{"compound": "InGdBa₂Se₅", "space_group": "Cmc2₁, orthorhombic", "method": "HSEsol", "formation energy from the elements [eV atom⁻¹]": -1.9}
{"compound": "TiRu₂Si", "space_group": "Fm3̄m, cubic", "method": "PBEsol", "formation energy from the elements [eV atom⁻¹]": -0.9}
{"compound": "L21 SnZrPd₂", "method": "LAK", "formation energy from the elements [eV atom⁻¹]": -0.6}
{"compound": "γ-lithium aluminum oxide", "method": "SCAN", "formation energy from the elements [eV atom⁻¹]": -3.0, "expt.": "formation enthalpy = -1190 kJ/mol (298 K, Kubaschewski's thermochemical tables)"}
{"compound": "1T-vanadium diselenide", "method": "vdW-DF-cx", "formation energy from the elements [eV atom⁻¹]": -0.7}
{"compound": "Cs2AgBiCl6 double perovskite", "space_group": "Fm-3m", "method": "vdW-DF-cx", "formation energy from the elements [eV atom⁻¹]": -1.5}
{"compound": "barium hexaboride (BaB₆)", "space_group": "Pm3̄m, cubic", "method": "SCAN", "formation energy from the elements [eV atom⁻¹]": -0.5, "expt.": "formation enthalpy = -79.6 kcal/mol, or -0.493 eV/atom (298 K)"}
{"compound": "fergusonite LaNbO4", "space_group": "C2/c", "method": "RPBE", "formation energy from the elements [eV atom⁻¹]": -3.0}